Relaxed structures from a DFT study of Li on Si's site in GeSi (F-43m)

They can include metastable forms and reference structures, such as a clean host or a free molecule. Learned potentials proposed many of the starting structures, and made any amorphous part.

A periodic cell (Ge27LiSi26, charge +1), relaxed in r2SCAN with forces of up to 0.13 eV/Å left:
54
Lattice="-8.3202 0 8.3202 0 8.3202 8.3202 -8.3202 8.3202 0" pbc="T T T"
Ge -2.817 5.588 2.781
Ge -0.24 2.995 3.017
Si -4.175 4.151 4.142
Si -6.935 6.949 4.105
Si -9.728 9.64 4.197
Ge -2.766 2.818 5.55
Ge -5.539 5.586 5.501
Ge -2.771 8.317 5.548
Ge -5.524 11.029 5.549
Ge -8.301 8.286 5.565
Ge -8.322 13.9 5.594
Si -6.958 4.17 6.885
Si -9.705 6.898 6.934
Si -4.15 6.915 6.932
Si -12.439 9.64 6.908
Si -6.925 9.679 6.944
Si -9.673 12.463 6.963
Ge -5.304 2.995 8.07
Ge -8.307 5.536 8.331
Ge -11.074 8.287 8.338
Ge -5.537 8.291 8.326
Ge -2.76 11.033 8.312
Ge -8.3 11.06 8.338
Ge -5.521 13.816 8.318
Ge -11.042 13.899 8.313
Ge -16.507 8.35 8.444
Si -9.749 4.167 9.679
Si -6.923 6.911 9.713
Si -12.535 6.953 9.701
Si -9.692 9.679 9.713
Si -4.153 9.679 9.713
Li -15.244 10.21 9.711
Si -12.43 12.47 9.746
Si -6.922 12.457 9.714
Si -9.644 15.258 9.738
Ge -14.022 8.379 10.943
Ge -8.31 8.29 11.1
Ge -11.088 11.029 11.114
Ge -5.546 11.058 11.092
Ge -8.318 13.815 11.116
Ge -13.864 13.851 11.092
Ge -11.098 16.606 11.091
Si -12.536 9.606 12.421
Si -9.705 6.917 12.489
Si -6.923 9.678 12.484
Si -9.707 12.43 12.495
Si -15.212 12.474 12.53
Si -12.466 15.213 12.49
Ge -8.324 11.033 13.875
Ge -11.085 13.821 13.873
Ge -13.864 16.605 13.858
Si -9.648 9.613 15.308
Si -12.462 12.429 15.25
Si -15.221 15.256 15.312

A periodic cell (Ge64LiSi63, charge +1), relaxed in r2SCAN with forces of up to 0.12 eV/Å left:
128
Lattice="-11.0936 0 11.0936 0 11.0936 11.0936 -11.0936 11.0936 0" pbc="T T T"
Ge -8.322 5.564 2.772
Ge -2.805 5.59 2.784
Ge -11.084 8.349 2.781
Ge -0.193 2.933 2.918
Si -9.668 9.731 4.145
Si -4.169 4.17 4.155
Si -6.935 6.952 4.158
Si -12.507 12.454 4.192
Ge -11.097 5.561 5.539
Ge -5.548 5.567 5.545
Ge -13.866 8.335 5.545
Ge -8.315 8.339 5.55
Ge -2.789 2.809 5.567
Ge -0.01 5.578 5.57
Ge -11.071 11.093 5.551
Si -6.939 4.171 6.923
Si -4.157 6.948 6.936
Si -9.717 6.959 6.918
Si -12.477 9.718 6.931
Si -6.928 9.723 6.935
Si -15.254 12.469 6.933
Si -9.704 12.493 6.938
Si -12.473 15.264 6.95
Ge -5.528 2.809 8.303
Ge -13.873 5.564 8.315
Ge -8.31 5.592 8.288
Ge -2.766 5.577 8.329
Ge -16.643 8.334 8.322
Ge -11.093 8.333 8.32
Ge -5.537 8.342 8.325
Ge -13.864 11.098 8.325
Ge -8.317 11.105 8.324
Ge -11.087 13.875 8.33
Si -9.735 4.198 9.66
Si -6.932 6.947 9.709
Si -12.486 6.95 9.702
Si -15.259 9.719 9.712
Si -9.706 9.72 9.705
Si -4.148 9.731 9.714
Si -17.999 12.455 9.678
Si -12.479 12.489 9.709
Si -6.935 12.499 9.707
Si -15.239 15.263 9.714
Si -9.706 15.27 9.713
Si -12.466 18.05 9.721
Ge -8.187 2.932 10.893
Ge -11.049 0.1 11.13
Ge -16.648 5.561 11.091
Ge -11.097 5.571 11.092
Ge -5.525 5.575 11.084
Ge -13.868 8.334 11.094
Ge -8.32 8.336 11.093
Ge -19.407 8.35 11.104
Ge -2.751 8.358 11.098
Ge -16.64 11.096 11.117
Ge -11.092 11.102 11.095
Ge -5.551 11.11 11.092
Ge -13.858 13.874 11.1
Ge -8.322 13.879 11.097
Ge -11.084 16.658 11.104
Si -12.52 4.192 12.454
Si -15.269 6.959 12.469
Si -9.711 6.951 12.477
Si -18.048 9.737 12.517
Si -12.483 9.72 12.481
Si -6.933 9.721 12.478
Si -15.252 12.494 12.484
Si -9.707 12.49 12.48
Si -4.165 12.497 12.477
Si -18.023 15.252 12.496
Si -12.476 15.27 12.482
Si -6.937 15.271 12.48
Si -15.236 18.053 12.493
Si -9.704 18.055 12.484
Si -12.434 20.855 12.48
Li -20.695 12.805 12.583
Ge -19.455 11.139 13.834
Ge -8.33 5.562 13.859
Ge -16.642 8.342 13.871
Ge -11.096 8.337 13.867
Ge -5.551 8.33 13.865
Ge -13.865 11.106 13.87
Ge -8.322 11.102 13.866
Ge -2.783 11.101 13.856
Ge -16.647 13.854 13.884
Ge -11.091 13.879 13.865
Ge -5.556 13.876 13.863
Ge -13.862 16.651 13.871
Si -18.039 12.431 15.243
Si -15.261 15.265 15.249
Si -9.708 15.271 15.25
Si -12.479 18.049 15.25
Si -15.255 20.807 15.249
Si -12.479 6.947 15.255
Si -15.255 9.724 15.258
Si -9.71 9.72 15.255
Si -12.481 12.498 15.252
Si -6.936 12.489 15.251
Si -20.785 15.256 15.267
Si -18.03 18.035 15.251
Ge -13.865 8.343 16.647
Ge -8.323 8.329 16.636
Ge -11.096 11.109 16.636
Ge -5.552 11.098 16.635
Ge -19.396 13.854 16.639
Ge -13.871 13.882 16.636
Ge -8.324 13.876 16.631
Ge -16.643 16.651 16.638
Ge -16.626 11.114 16.657
Si -12.475 9.73 18.037
Si -15.249 12.497 18.032
Si -9.71 12.497 18.022
Si -18.031 15.266 18.023
Si -12.49 15.275 18.017
Si -15.259 18.045 18.022
Si -20.789 18.052 18.045
Si -18.03 20.805 18.024
Ge -11.09 8.355 19.431
Ge -13.867 11.121 19.413
Ge -8.331 11.098 19.401
Ge -16.644 13.881 19.411
Ge -11.115 13.875 19.394
Ge -19.411 16.652 19.42
Si -12.466 12.478 20.814
Si -15.263 15.274 20.792
Si -18.032 18.05 20.803
Si -20.803 20.849 20.841
Ge -13.884 13.875 22.167

A periodic cell (Ge27LiSi26, charge +1), relaxed in r2SCAN with forces of up to 0.14 eV/Å left:
54
Lattice="-8.3202 0 8.3202 0 8.3202 8.3202 -8.3202 8.3202 0" pbc="T T T"
Ge -2.804 2.801 0.007
Ge -5.552 5.594 0.042
Ge -5.548 2.774 2.774
Ge -2.763 5.529 2.778
Ge -8.28 5.592 2.778
Ge -8.289 11.047 2.758
Si -4.155 4.146 4.165
Si -6.883 6.966 4.176
Si -9.678 9.645 4.161
Ge -8.316 2.8 5.517
Ge -0.012 5.509 5.515
Ge -2.795 8.298 5.521
Ge -11.085 11.096 5.547
Ge -5.535 5.543 5.551
Ge -11.084 5.575 5.566
Ge -8.293 8.31 5.58
Si -6.937 4.152 6.941
Si -4.164 6.93 6.94
Si -9.692 12.453 6.944
Si -9.693 6.936 6.961
Si -12.48 9.648 6.957
Si -6.916 9.716 6.952
Ge -0.299 8.201 8.037
Ge -5.508 2.819 8.291
Ge -8.313 5.541 8.334
Ge -2.78 5.528 8.3
Ge -5.544 8.313 8.332
Ge -8.3 11.092 8.342
Ge -11.076 8.313 8.359
Li -15.271 9.139 9.494
Si -9.675 4.122 9.708
Si -6.925 6.924 9.717
Si -9.692 9.717 9.726
Si -4.167 9.712 9.707
Si -12.484 12.456 9.742
Si -6.927 12.498 9.718
Si -9.73 15.249 9.721
Si -12.482 6.968 9.768
Ge -8.313 8.312 11.097
Ge -2.792 8.323 11.097
Ge -11.055 11.113 11.118
Ge -13.857 13.869 11.109
Ge -13.81 8.42 11.184
Si -9.702 6.922 12.473
Si -6.939 9.713 12.474
Si -12.45 9.753 12.513
Si -15.228 12.429 12.457
Si -9.691 12.54 12.478
Si -12.481 15.257 12.496
Ge -5.563 8.323 13.86
Ge -13.844 11.114 13.908
Si -9.793 9.789 15.17
Si -15.267 15.241 15.234
Si -12.489 12.538 15.277

A periodic cell (Ge64LiSi63, charge +1), relaxed in r2SCAN with forces of up to 0.10 eV/Å left:
128
Lattice="-11.0936 0 11.0936 0 11.0936 11.0936 -11.0936 11.0936 0" pbc="T T T"
Ge -8.334 8.349 0.015
Ge -0.023 2.781 2.801
Ge -2.772 5.532 2.768
Ge -11.081 8.347 2.766
Ge -5.541 8.313 2.776
Ge -8.239 11.116 2.881
Si -4.164 4.146 4.149
Si -6.937 6.931 4.157
Si -9.681 9.715 4.165
Si -12.476 12.446 4.159
Ge -2.776 2.779 5.547
Ge -5.548 5.543 5.542
Ge -13.868 8.322 5.545
Ge -2.772 8.304 5.536
Ge -11.096 16.63 5.544
Ge -8.316 8.31 5.557
Ge -11.085 11.083 5.555
Ge -5.52 11.079 5.574
Ge -8.307 13.862 5.566
Si -6.943 4.148 6.924
Si -9.715 6.93 6.933
Si -4.161 6.924 6.931
Si -12.482 9.702 6.935
Si -6.937 9.703 6.937
Si -15.254 12.452 6.929
Si -9.707 12.479 6.939
Si -12.474 15.241 6.935
Ge -5.542 2.781 8.309
Ge -8.318 5.548 8.306
Ge -2.774 5.543 8.318
Ge -16.644 8.322 8.321
Ge -11.096 8.314 8.32
Ge -5.552 8.309 8.319
Ge -0.01 8.311 8.305
Ge -13.865 11.088 8.327
Ge -8.322 11.089 8.324
Ge -2.82 11.077 8.271
Ge -11.091 13.863 8.328
Ge -5.551 13.869 8.321
Ge -8.321 16.648 8.33
Si -9.725 4.151 9.693
Si -12.487 6.93 9.702
Si -6.944 6.922 9.711
Si -15.257 9.702 9.709
Si -9.711 9.702 9.704
Si -4.17 9.704 9.704
Si -18.025 12.447 9.705
Si -12.477 12.476 9.71
Si -6.937 12.482 9.705
Si -15.25 15.239 9.712
Si -9.706 15.256 9.709
Si -12.48 18.024 9.707
Ge -8.256 2.847 11.018
Ge -11.098 5.544 11.088
Ge -5.54 5.546 11.083
Ge -13.869 8.314 11.093
Ge -8.327 8.317 11.093
Ge -2.784 8.315 11.081
Ge -16.639 11.084 11.108
Ge -11.093 11.085 11.095
Ge -5.555 11.091 11.091
Ge -13.86 13.86 11.098
Ge -8.322 13.865 11.095
Ge -2.796 13.866 11.076
Ge -11.094 16.639 11.096
Ge -5.558 16.649 11.091
Li -20.746 12.234 12.401
Si -12.469 4.126 12.462
Si -15.251 6.923 12.474
Si -9.709 6.922 12.477
Si -18.039 9.725 12.512
Si -12.484 9.701 12.477
Si -6.937 9.703 12.477
Si -15.251 12.478 12.482
Si -9.709 12.478 12.478
Si -4.168 12.479 12.473
Si -18.023 15.238 12.499
Si -12.48 15.255 12.483
Si -6.938 15.257 12.476
Si -15.259 18.024 12.49
Si -9.711 18.033 12.48
Si -12.482 20.813 12.466
Ge -11.094 8.315 13.859
Ge -5.551 8.319 13.868
Ge -13.864 11.088 13.866
Ge -8.326 11.086 13.863
Ge -2.784 11.089 13.859
Ge -16.626 13.859 13.881
Ge -11.092 13.864 13.865
Ge -5.557 13.86 13.859
Ge -19.414 16.638 13.869
Ge -13.861 16.646 13.866
Ge -8.325 16.64 13.863
Si -12.473 6.916 15.24
Si -15.251 9.701 15.25
Si -9.711 9.7 15.25
Si -12.484 12.482 15.25
Si -6.941 12.476 15.246
Si -20.784 15.223 15.248
Si -12.475 18.045 15.243
Si -17.982 12.475 15.304
Si -15.249 15.263 15.254
Si -9.712 15.257 15.25
Si -18.025 18.023 15.255
Si -15.257 20.796 15.253
Ge -8.321 8.317 16.636
Ge -11.098 11.089 16.63
Ge -5.557 11.088 16.632
Ge -13.868 13.869 16.636
Ge -8.329 13.859 16.629
Ge -16.64 16.639 16.642
Ge -11.097 16.649 16.63
Si -12.484 9.701 18.015
Si -15.263 12.492 18.018
Si -9.716 12.478 18.018
Si -18.027 15.264 18.037
Si -12.488 15.265 18.011
Si -20.794 18.019 18.019
Si -15.257 18.031 18.026
Si -18.031 20.795 18.025
Ge -8.332 11.089 19.403
Ge -11.111 13.867 19.388
Ge -13.874 16.638 19.408
Si -12.552 12.486 20.729
Si -15.269 15.265 20.796
Si -18.04 18.049 20.81
Si -20.823 20.814 20.801
Ge -11.224 11.109 22.064

A periodic cell (Ge27LiSi26, charge -2, atomic moments summing to 0.6 μB), relaxed in r2SCAN with forces of up to 0.20 eV/Å left:
54
Lattice="-8.3202 0 8.3202 0 8.3202 8.3202 -8.3202 8.3202 0" pbc="T T T"
Ge -5.527 2.801 2.771
Ge -8.301 5.552 2.802
Ge -11.089 8.332 2.8
Si -6.862 6.987 4.106
Si -9.672 9.735 4.142
Si -4.136 4.204 4.16
Ge -8.297 2.806 5.545
Ge -5.54 5.593 5.53
Ge -13.819 8.335 5.538
Ge -8.302 8.306 5.515
Ge -11.063 11.131 5.556
Si -6.876 4.174 6.929
Si -9.696 6.939 6.924
Si -4.126 6.97 6.918
Si -12.481 9.743 6.95
Si -6.931 9.728 6.9
Si -9.689 12.554 6.934
Ge -0.617 7.689 7.69
Ge -11.078 2.807 8.318
Ge -8.311 5.535 8.303
Ge -13.82 5.555 8.318
Ge -11.103 8.311 8.315
Ge -5.544 8.335 8.301
Ge -8.318 11.111 8.3
Ge -14 10.996 8.361
Ge -11.138 13.856 8.363
Li -15.784 9.293 9.163
Si -9.69 4.176 9.736
Si -6.924 6.939 9.694
Si -9.716 9.729 9.69
Si -4.146 9.721 9.7
Si -12.568 12.415 9.654
Si -6.925 12.504 9.694
Si -12.513 6.991 9.752
Si -9.733 15.226 9.756
Ge -14.081 8.464 10.861
Ge -16.587 11.012 10.965
Ge -11.089 5.597 11.075
Ge -8.313 8.337 11.075
Ge -11.149 11.08 11.071
Ge -13.869 13.833 11.072
Si -12.594 9.635 12.348
Si -15.287 12.427 12.384
Si -9.717 12.455 12.449
Si -9.701 6.973 12.491
Si -6.916 9.723 12.476
Si -12.479 15.244 12.465
Ge -11.14 8.407 13.799
Ge -13.868 11.081 13.791
Ge -16.583 13.868 13.814
Ge -11.083 13.852 13.855
Si -9.72 9.759 15.219
Si -12.492 12.459 15.222
Si -15.187 15.238 15.216

A periodic cell (Ge27LiSi26, atomic moments summing to 0.5 μB), relaxed in r2SCAN with forces of up to 0.17 eV/Å left:
54
Lattice="-8.3202 0 8.3202 0 8.3202 8.3202 -8.3202 8.3202 0" pbc="T T T"
Ge -2.833 5.571 2.767
Ge -0.23 2.948 2.947
Si -4.193 4.136 4.134
Si -6.935 6.92 4.103
Si -9.741 9.635 4.168
Ge -2.788 2.79 5.539
Ge -5.564 5.56 5.502
Ge -8.324 8.268 5.536
Ge -5.554 11.019 5.522
Ge -2.774 8.325 5.558
Ge -8.328 13.897 5.594
Si -6.966 4.153 6.875
Si -9.732 6.888 6.915
Si -4.16 6.899 6.918
Si -12.478 9.637 6.905
Si -6.95 9.663 6.924
Si -9.703 12.458 6.946
Ge -5.41 2.909 8.124
Ge -8.339 5.515 8.308
Ge -11.111 8.269 8.321
Ge -5.561 8.273 8.309
Ge -8.331 11.046 8.318
Ge -2.78 11.029 8.298
Ge -5.552 13.818 8.301
Ge -11.057 13.892 8.323
Ge -16.46 8.431 8.505
Si -9.781 4.162 9.677
Si -12.548 6.926 9.708
Si -6.954 6.893 9.697
Si -9.726 9.663 9.697
Si -4.18 9.67 9.695
Si -6.95 12.446 9.696
Si -12.459 12.455 9.707
Si -9.65 15.268 9.703
Li -15.174 10.121 9.852
Ge -14.016 8.347 10.955
Ge -5.568 5.508 11.077
Ge -8.342 8.276 11.088
Ge -11.128 11.018 11.098
Ge -5.571 11.051 11.079
Ge -8.344 13.814 11.1
Ge -11.116 16.595 11.073
Si -12.546 9.579 12.426
Si -9.732 6.904 12.49
Si -6.95 9.666 12.47
Si -9.734 12.412 12.474
Si -15.261 12.466 12.516
Si -12.496 15.202 12.469
Ge -8.348 11.03 13.868
Ge -11.114 13.808 13.853
Ge -13.888 16.593 13.851
Si -12.496 12.416 15.235
Si -9.648 9.597 15.318
Si -15.27 15.273 15.316

A periodic cell (Ge64LiSi63, atomic moments summing to 0.5 μB), relaxed in r2SCAN with forces of up to 0.13 eV/Å left:
128
Lattice="-11.0936 0 11.0936 0 11.0936 11.0936 -11.0936 11.0936 0" pbc="T T T"
Ge -5.548 2.778 2.772
Ge -8.319 5.564 2.775
Ge -11.077 8.359 2.779
Ge -0.118 2.913 2.882
Si -9.649 9.737 4.142
Si -4.163 4.166 4.159
Si -6.929 6.944 4.168
Si -12.479 12.462 4.169
Ge -5.548 0.004 5.547
Ge -8.323 2.781 5.548
Ge -11.094 5.56 5.544
Ge -8.319 8.334 5.549
Ge -11.067 11.09 5.543
Ge -2.775 2.794 5.558
Ge -5.541 5.559 5.555
Ge -13.862 8.334 5.55
Si -6.936 4.167 6.937
Si -4.152 6.944 6.941
Si -9.708 6.953 6.927
Si -12.471 9.72 6.933
Si -6.924 9.716 6.934
Si -15.252 12.473 6.938
Si -9.7 12.487 6.937
Si -12.471 15.26 6.947
Ge -5.541 2.789 8.322
Ge -13.868 5.558 8.322
Ge -8.315 5.58 8.302
Ge -16.64 8.331 8.329
Ge -11.09 8.332 8.323
Ge -5.538 8.335 8.327
Ge -13.862 11.097 8.328
Ge -8.312 11.099 8.325
Ge -11.083 13.87 8.329
Ge -13.861 16.653 8.331
Si -9.719 4.189 9.68
Si -6.928 6.94 9.711
Si -12.483 6.951 9.708
Si -15.259 9.721 9.719
Si -9.702 9.717 9.711
Si -4.147 9.723 9.71
Si -18.025 12.457 9.712
Si -12.476 12.489 9.713
Si -6.93 12.491 9.711
Si -15.248 15.257 9.719
Si -9.703 15.267 9.715
Si -12.471 18.039 9.718
Ge -8.222 2.909 10.969
Ge -11.057 0.081 11.117
Ge -16.644 5.558 11.095
Ge -11.095 5.565 11.094
Ge -5.528 5.569 11.096
Ge -13.87 8.33 11.099
Ge -8.316 8.327 11.097
Ge -2.755 8.344 11.101
Ge -19.409 8.359 11.108
Ge -16.647 11.091 11.125
Ge -11.09 11.099 11.1
Ge -5.542 11.102 11.095
Ge -13.859 13.872 11.105
Ge -8.317 13.874 11.099
Ge -11.082 16.655 11.106
Si -12.507 4.185 12.47
Si -9.703 6.94 12.484
Si -15.265 6.952 12.482
Si -18.051 9.738 12.54
Si -12.48 9.715 12.486
Si -6.93 9.717 12.481
Si -15.253 12.49 12.491
Si -9.704 12.489 12.485
Si -4.155 12.491 12.48
Li -20.781 12.655 12.509
Si -18.011 15.256 12.496
Si -12.475 15.269 12.486
Si -6.935 15.267 12.486
Si -15.24 18.047 12.487
Si -9.701 18.057 12.485
Si -12.442 20.838 12.457
Ge -19.456 11.169 13.831
Ge -13.888 5.577 13.871
Ge -8.317 5.553 13.871
Ge -16.643 8.334 13.87
Ge -11.091 8.327 13.872
Ge -5.544 8.329 13.87
Ge -13.863 11.1 13.876
Ge -8.319 11.099 13.87
Ge -2.767 11.095 13.854
Ge -16.646 13.853 13.892
Ge -11.089 13.877 13.871
Ge -13.859 16.655 13.874
Si -18.033 12.423 15.249
Si -12.47 18.054 15.25
Si -12.476 6.936 15.259
Si -15.254 9.715 15.262
Si -9.706 9.716 15.26
Si -12.478 12.494 15.258
Si -6.934 12.49 15.257
Si -20.785 15.262 15.282
Si -15.252 15.263 15.251
Si -9.703 15.27 15.255
Si -18.023 18.036 15.258
Si -15.247 20.81 15.253
Ge -13.859 8.332 16.644
Ge -8.318 8.328 16.645
Ge -11.093 11.104 16.645
Ge -19.389 13.85 16.64
Ge -13.868 13.878 16.643
Ge -16.637 16.645 16.643
Ge -16.626 11.111 16.654
Ge -22.182 16.665 16.667
Si -12.478 9.721 18.037
Si -15.25 12.488 18.03
Si -9.709 12.493 18.033
Si -18.028 15.261 18.03
Si -12.481 15.269 18.025
Si -20.793 18.048 18.045
Si -15.254 18.042 18.029
Si -18.028 20.809 18.034
Ge -11.089 8.337 19.426
Ge -13.87 11.119 19.408
Ge -8.334 11.091 19.418
Ge -16.637 13.876 19.415
Ge -11.109 13.872 19.413
Ge -19.409 16.651 19.422
Si -12.471 12.455 20.808
Si -15.255 15.266 20.802
Si -18.034 18.049 20.812
Si -20.83 20.83 20.831
Ge -13.866 13.867 22.173

A periodic cell (Ge27LiSi26, charge +1), relaxed in HSE06 with forces of up to 0.13 eV/Å left:
54
Lattice="-8.3202 0 8.3202 0 8.3202 8.3202 -8.3202 8.3202 0" pbc="T T T"
Ge -5.676 8.291 2.653
Ge -2.806 5.586 2.795
Ge -0.286 2.998 2.972
Si -4.179 4.157 4.14
Si -6.938 6.924 4.122
Si -9.743 9.634 4.189
Ge -5.527 5.586 5.513
Ge -5.526 11.019 5.524
Ge -2.767 2.827 5.55
Ge -0.005 5.605 5.606
Ge -8.302 8.285 5.555
Si -6.99 4.2 6.856
Si -9.729 6.914 6.914
Si -4.146 6.937 6.933
Si -12.45 9.635 6.894
Si -6.933 9.691 6.932
Si -9.676 12.478 6.963
Ge -5.354 2.998 8.027
Ge -8.324 5.561 8.317
Ge -2.713 5.604 8.312
Ge -11.088 8.288 8.34
Ge -5.544 8.305 8.318
Ge -2.771 11.038 8.291
Ge -8.308 11.063 8.332
Ge -5.53 13.822 8.311
Ge -16.408 8.459 8.546
Si -9.779 4.195 9.649
Si -12.521 6.927 9.702
Si -6.936 6.932 9.704
Si -9.709 9.691 9.708
Si -4.163 9.697 9.704
Si -12.444 12.468 9.727
Si -6.934 12.47 9.706
Si -9.615 15.3 9.736
Li -14.852 10.39 10.095
Ge -5.562 5.53 11.077
Ge -8.322 8.305 11.096
Ge -2.794 8.285 11.077
Ge -11.118 11.017 11.116
Ge -5.555 11.071 11.085
Ge -8.329 13.82 11.112
Si -12.531 9.571 12.431
Si -9.706 6.937 12.495
Si -6.935 9.697 12.477
Si -9.725 12.432 12.475
Si -15.234 12.473 12.52
Si -12.48 15.215 12.478
Ge -5.561 8.284 13.845
Ge -11.055 8.334 13.906
Ge -8.347 11.039 13.868
Ge -11.102 13.817 13.86
Si -12.486 12.432 15.237
Si -15.227 15.299 15.342
Si -9.608 9.621 15.35

A periodic cell (Ge27LiSi26, net moment 1 μB), relaxed in HSE06 with forces of up to 0.13 eV/Å left:
54
Lattice="-8.3202 0 8.3202 0 8.3202 8.3202 -8.3202 8.3202 0" pbc="T T T"
Ge -5.525 5.525 0.002
Ge -8.315 5.525 2.794
Ge -2.808 5.577 2.771
Ge -0.174 2.951 2.961
Si -4.171 4.156 4.146
Si -6.895 6.957 4.101
Si -9.71 9.637 4.181
Ge -5.546 5.579 5.51
Ge -5.513 11.031 5.54
Ge -2.766 2.801 5.551
Ge -8.288 8.276 5.553
Ge -8.312 13.893 5.586
Si -6.949 4.169 6.885
Si -9.705 6.911 6.933
Si -4.141 6.921 6.923
Si -12.457 9.636 6.928
Si -6.924 9.687 6.938
Si -9.679 12.47 6.958
Ge -5.353 2.958 8.133
Ge -8.311 5.533 8.326
Ge -5.534 8.293 8.32
Ge -2.753 11.036 8.304
Ge -8.3 11.066 8.337
Ge -11.049 13.895 8.323
Ge -11.085 8.277 8.353
Ge -16.51 8.383 8.442
Si -9.748 4.166 9.688
Si -6.927 6.919 9.713
Si -12.539 6.958 9.742
Si -9.699 9.688 9.714
Si -4.151 9.686 9.709
Li -15.261 10.064 9.686
Si -12.423 12.479 9.742
Si -6.925 12.477 9.713
Si -9.642 15.264 9.7
Ge -14.016 8.414 10.948
Ge -8.318 8.294 11.106
Ge -11.097 11.029 11.127
Ge -5.547 11.068 11.088
Ge -13.86 13.854 11.098
Ge -11.087 16.6 11.08
Si -12.532 9.594 12.427
Si -9.714 6.919 12.495
Si -6.925 9.688 12.485
Si -9.697 12.438 12.485
Si -15.218 12.48 12.535
Si -12.462 15.225 12.495
Ge -11.09 8.336 13.865
Ge -8.332 11.034 13.885
Ge -11.082 13.82 13.876
Ge -13.877 16.599 13.869
Si -9.655 9.602 15.304
Si -12.473 12.439 15.26
Si -15.26 15.261 15.314

A periodic cell (Ge27LiSi26, charge -2, net moment 1 μB), relaxed in HSE06 with forces of up to 0.13 eV/Å left:
54
Lattice="-8.3202 0 8.3202 0 8.3202 8.3202 -8.3202 8.3202 0" pbc="T T T"
Ge -0.039 2.827 2.826
Ge -8.324 5.55 2.785
Si -6.881 6.971 4.102
Si -4.165 4.174 4.152
Si -9.696 9.705 4.156
Ge -2.772 2.774 5.544
Ge -5.568 5.575 5.515
Ge -8.308 8.289 5.528
Ge -8.323 2.737 5.592
Si -6.896 4.165 6.917
Si -9.703 6.918 6.934
Si -4.146 6.936 6.914
Si -12.479 9.704 6.941
Si -6.929 9.702 6.917
Si -9.699 12.491 6.938
Ge -11.047 2.738 8.312
Ge -5.484 2.83 8.28
Ge -13.853 5.55 8.312
Ge -8.315 5.514 8.322
Ge -11.107 8.29 8.331
Ge -5.541 8.309 8.317
Ge -8.314 11.08 8.322
Ge -11.068 13.893 8.335
Ge -16.506 8.386 8.451
Si -9.723 4.166 9.739
Si -6.929 6.919 9.708
Si -9.717 9.703 9.709
Si -4.141 9.701 9.706
Li -15.288 9.938 9.665
Si -12.451 12.49 9.687
Si -6.93 12.49 9.707
Si -9.66 15.276 9.662
Si -12.534 6.972 9.754
Ge -14.023 8.427 10.933
Ge -11.123 5.577 11.07
Ge -8.319 8.308 11.098
Ge -11.124 11.061 11.111
Ge -5.547 11.078 11.091
Ge -13.859 13.841 11.099
Ge -11.071 16.611 11.086
Si -12.54 9.605 12.417
Si -9.723 6.936 12.492
Si -6.93 9.7 12.497
Si -9.69 12.44 12.479
Si -15.275 12.488 12.502
Si -12.469 15.24 12.489
Ge -13.849 11.062 13.83
Ge -11.098 8.363 13.859
Ge -11.086 13.822 13.871
Ge -16.622 13.89 13.887
Ge -13.871 16.61 13.889
Si -9.651 9.599 15.307
Si -12.48 12.44 15.264
Si -15.297 15.274 15.298

A periodic cell (Ge27LiSi26, charge -3), relaxed in HSE06:
54
Lattice="-8.3202 0 8.3202 0 8.3202 8.3202 -8.3202 8.3202 0" pbc="T T T"
Ge -5.541 2.768 2.776
Ge -8.328 5.556 2.789
Ge -11.069 8.297 2.784
Ge -8.326 11.038 2.792
Si -6.882 6.985 4.105
Si -4.16 4.196 4.158
Si -9.717 9.746 4.175
Ge -2.772 2.777 5.544
Ge -5.583 5.578 5.523
Ge -8.325 8.295 5.524
Ge -8.307 2.75 5.607
Ge -13.854 8.297 5.573
Si -6.848 4.143 6.95
Si -9.689 6.904 6.945
Si -4.145 6.943 6.911
Si -12.459 9.746 6.921
Si -6.934 9.705 6.911
Si -9.703 12.512 6.932
Ge -11.036 2.752 8.328
Ge -8.304 5.484 8.333
Ge -13.849 5.554 8.309
Ge -11.108 8.296 8.312
Ge -5.542 8.314 8.317
Ge -13.832 11.04 8.319
Ge -8.319 11.089 8.316
Ge -11.074 13.897 8.346
Ge -16.5 8.385 8.462
Si -12.477 12.475 9.641
Si -6.928 6.916 9.708
Si -9.721 9.706 9.705
Si -4.138 9.704 9.711
Li -15.288 9.952 9.664
Si -6.931 12.497 9.707
Si -9.665 15.287 9.665
Si -9.695 4.147 9.786
Si -12.53 6.985 9.751
Ge -14.034 8.433 10.918
Ge -11.116 5.58 11.056
Ge -8.317 8.313 11.097
Ge -11.137 11.075 11.094
Ge -13.87 13.813 11.089
Si -12.548 9.615 12.408
Si -9.725 6.943 12.494
Si -6.925 9.704 12.502
Si -9.689 12.433 12.48
Si -15.321 12.469 12.473
Si -12.481 15.227 12.479
Ge -13.865 11.075 13.816
Ge -11.098 8.377 13.859
Ge -11.085 13.821 13.871
Ge -16.608 13.895 13.881
Si -9.644 9.609 15.316
Si -12.481 12.434 15.263
Si -15.295 15.287 15.295

A periodic cell (Ge27LiSi26, charge -1, net moment 2 μB), relaxed in HSE06:
54
Lattice="-8.3202 0 8.3202 0 8.3202 8.3202 -8.3202 8.3202 0" pbc="T T T"
Ge -8.321 5.539 2.788
Ge -0.129 2.882 2.904
Si -6.894 6.97 4.101
Si -4.165 4.169 4.151
Si -9.725 9.674 4.185
Ge -2.771 2.781 5.545
Ge -5.561 5.574 5.511
Ge -8.303 8.283 5.54
Ge -5.522 11.044 5.524
Si -6.931 4.17 6.897
Si -9.707 6.914 6.932
Si -4.151 6.926 6.921
Si -12.452 9.674 6.912
Si -6.931 9.697 6.926
Si -9.695 12.485 6.941
Ge -5.412 2.881 8.187
Ge -13.851 5.538 8.316
Ge -8.315 5.522 8.322
Ge -11.097 8.286 8.336
Ge -5.54 8.304 8.317
Ge -2.746 11.047 8.304
Ge -8.312 11.078 8.325
Ge -11.062 13.891 8.329
Ge -16.51 8.393 8.444
Si -9.74 4.169 9.704
Si -6.929 6.92 9.707
Si -12.538 6.972 9.741
Si -9.71 9.699 9.707
Si -4.151 9.697 9.709
Li -15.266 10.078 9.69
Si -12.441 12.483 9.715
Si -6.931 12.486 9.707
Si -9.65 15.279 9.684
Ge -14.019 8.418 10.942
Ge -11.126 5.576 11.077
Ge -8.319 8.303 11.097
Ge -11.113 11.044 11.116
Ge -5.547 11.08 11.089
Ge -13.863 13.842 11.094
Ge -11.084 16.606 11.083
Si -12.534 9.599 12.424
Si -9.715 6.927 12.487
Si -6.927 9.697 12.486
Si -9.697 12.442 12.478
Si -15.244 12.483 12.516
Si -12.471 15.231 12.486
Ge -11.096 8.334 13.862
Ge -8.33 11.047 13.892
Ge -11.087 13.822 13.869
Ge -16.627 13.89 13.894
Ge -13.874 16.606 13.874
Si -9.659 9.607 15.298
Si -12.48 12.443 15.258
Si -15.275 15.277 15.306
